First-principles data

compound; symmetry; theory; remark; result; measured
CdIn2S4; I-4; DFT (PBEsol); -; volume 25.2 Å³/atom; CdIn2S4 (Fd-3m): volume = 22.48 Å³/atom (diffraction)
InSe; C2/m; r2SCAN+rVV10; -; calculated band gap 1.50 eV; InSe (ε and β): band gap = 1.25 eV (298 K, direct, approximate)
ScPt2Ga; P4/mmm; PET-OMAD-S (machine-learned potential); -; formation energy -0.94 eV/atom; -
RbLiZnTe2; P3m1; DFT (PBEsol); doubtful; static dielectric constant 10.2; -